{"formula": "K2PdC2", "sg": "#164", "case": "(11-20) surface plane, 5.2 Å film", "xc": "HSE06@PBE", "calculated smallest direct gap [eV]": 1.843, "experiment": "bulk K2PdC2 (P-3m1): smallest direct gap = 2.55 eV (powder, diffuse reflectance)"}
{"formula": "BaCO3", "sg": "#62", "case": "(001) surface plane, 17.8 Å film", "xc": "LDA", "calculated smallest direct gap [eV]": 3.685}
{"formula": "monoclinic Sc2O3", "xc": "GGA-PBEsol", "calculated smallest direct gap [eV]": 3.800, "experiment": "Sc2O3 (Ia-3): band gap = 6.0 eV (approximate)"}
{"formula": "1T-HfSe2", "sg": "#164", "case": "isolated sheet, 3 layers", "xc": "PBE0@PBE", "calculated smallest direct gap [eV]": 3.031, "experiment": "bulk HfSe2 (1T, P-3m1): smallest direct gap = 2.02 eV (reflectivity)"}